KInMo2O8 (Pnma): theory against experiment

Volume
- experiment: 15.81 Å³/atom (diffraction)
- calculated, r2SCAN: 15.94 Å³/atom